First-principles data

| compound | space group | case | theory | remark | result | measured |
|---|---|---|---|---|---|---|
| Ti2MnCu | Fm-3m | (111) surface, no spin | r²SCAN | - | surface energy 2.3 J/m² | - |
| Br3RbV | P6_3/mmc, no. 194 | - | r²SCAN | - | volume 30 Å³ per atom | volume = 29.85 Å³/atom (diffraction) |
| Ba2CoGe2O7 | C2/c, no. 15 | - | r2SCAN+U | - | largest atomic moment 2.50 μB; magnetisation 0.00 T; lead of parallel spins over the best other order -3 meV per magnetic atom | Ba2CoGe2O7 (P-421m): ordered moment = 2.81 μB (for Co, extrapolated to 0 K, by neutron diffraction, on a single crystal), saturation moment per atom = 0.2583 μB (in a saturating field, along c, 0.5 K, pulsed-field magnetization) |
| InNaO6Si2 clinopyroxene | - | - | r2SCAN+rVV10 | - | density 4.18 g/cm³; energy above competing phases -28 meV/atom; cohesive energy 5.74 eV/atom | density = 4.13 g/cm³ (pyroxene, calculated from X-ray cell) |
| Ti4TaB6 | Cmmm | - | r2SCAN+DMFT at 600 K with a fixed double counting, paramagnetic | - | paramagnet's gap by DMFT 0.0 eV; mass enhancement by DMFT 1.12; electronic heat capacity coefficient γ by DMFT, per formula unit 11.7 mJ/(mol K²); largest instantaneous local moment along one axis by DMFT 1.57 μB; paramagnet's largest lasting local moment along one axis by DMFT 0.10 μB | - |
| Ca5N6Si2 | C2/m, no. 12 | - | r²SCAN | - | density 3.08 g/cm³; energy above competing phases -30 meV/atom; cohesive energy 5.08 eV/atom | - |
| CsSc2F7 | Cmmm | - | HSE06 | - | calculated least direct gap 8.26 eV | - |
| Au2O3 | Fdd2 | (100) surface | r²SCAN | - | ionization potential 6.5 eV | - |
| MoN2Ti | Pnma, no. 62 | - | r²SCAN | - | density 7.20 g/cm³; energy above competing phases 143 meV/atom; cohesive energy 6.07 eV/atom; states at Fermi level 0.38 per eV per atom | - |
| BeGeP2 | I-42d | - | derived from G0W0@HSE06 | - | widening of HSE06's gap by G0W0 0.35 eV | - |
| GeRa2S4 | Pnma, no. 62 | - | HSE06 | - | calculated band gap 3.5 eV | - |
| SrBiO3 | P21/c | - | PET-MAD corrected by r2SCAN, by classical dynamics at 300 K | - | linear thermal expansion at 300 K in dynamics under a potential corrected by DFT 13.6 10⁻⁶/K | - |
| sodium cuprate(III) | C2/m, no. 12 | - | derived from G0W0@HSE06 | - | widening of HSE06's gap by G0W0 0.72 eV | - |
| BaF5Mn | P2_12_12_1, no. 19 | - | the RPA on the spins' coupling (on r2SCAN+U's orbitals) | too small to rank the orders | lead of parallel spins by the RPA -1 meV per magnetic atom | - |
| calcium titanate-type magnesium aluminate | - | - | r²SCAN | - | net magnetic moment 0.0 μB per atom | - |
| K2LiO4V | C2/m, no. 12 | - | r²SCAN | - | formation energy -2.4 eV per atom | - |
| half-Heusler GePtTi | - | - | r²SCAN | - | volume 18 Å³ per atom | - |
| Fe5RhTi6 | Cmmm, no. 65 | - | r²SCAN | - | largest atomic moment 1.34 μB; magnetisation 0.09 T; size of the spin polarisation at Fermi level 49 % | - |
| Cu4HgSm | F-43m, no. 216 | - | r²SCAN | - | volume 16 Å³ per atom | - |
| Au3CaSi | P4/nmm, no. 129 | (100) slab | r²SCAN | - | surface energy 0.8 J/m² | - |
| ferrous pseudobrookite (iron dititanate) | - | - | r2SCAN+U | - | volume 12 Å³ per atom | volume = 11.62 Å³/atom (diffraction) |
| chalcopyrite copper indium sulfide | I-42d, no. 122 | - | derived from the RPA on formation and cohesion (on r2SCAN's orbitals) | - | formation energy per S atom by the RPA -1.26 eV | - |
| Sc3TiO6 | R-3 | (11-23) surface | r²SCAN | may be polar | surface energy 1.4 J/m² | - |
| MgGeP2 | I-42d | type: NaFeO2 | LDA | - | relative energy of the α-NaFeO2-type form 160 meV per atom | - |
| AlIr2O6 | P321, no. 150 | double counting: following, kelvin: 600 | r2SCAN+DMFT at 600 K | - | magnetic ions' share of the states at the poorer edge of the gap by DMFT, taken as 0 if there is no gap or a wide band sets it 0.00 % | - |
| SrH2Cl4 | Fddd | - | r2SCAN+rVV10 | - | shear modulus 8 GPa; Young's modulus 21 GPa | - |
| Bi2Ca3Te6 | R-3m, no. 166 | - | HSE06 with spin-orbit coupling | - | band gap with spin-orbit coupling in HSE06 0.47 eV; spin splitting at the valence edge in HSE06 0.000 meV; linear coefficient of the valence edge's spin splitting in HSE06 0.00 eV Å; share of Rashba's pattern in the valence edge's spins in HSE06 0.00 %; spin splitting at the conduction edge in HSE06 0.000 meV; linear coefficient of the conduction edge's spin splitting in HSE06 0.00 eV Å | - |
| O11Sr4V4 | C2, no. 5 | - | r2SCAN+U+rVV10 | - | formation energy -2.9 eV per atom | - |
| C2HfNb | R-3m, no. 166 | - | r2SCAN+DMFT at 600 K with a fixed double counting, paramagnetic | - | paramagnet's gap by DMFT 0.0 eV; mass enhancement by DMFT 1.04; electronic heat capacity coefficient γ by DMFT, per formula unit 3.0 mJ/(mol K²); instantaneous local moment by DMFT 1.64 μB; lasting local moment by DMFT 0.06 μB | - |
| AlFeSi2 | Cmce, no. 64 | - | r²SCAN | - | shear modulus 54 GPa; Young's modulus 146 GPa | - |
| Ag2CdSiSe3S | Cm | (11-2) surface | r²SCAN | - | surface energy 0.4 J/m² | - |
| SbSe3Si | R-3, no. 148 | - | HSE06 | - | calculated band gap 1.0 eV | - |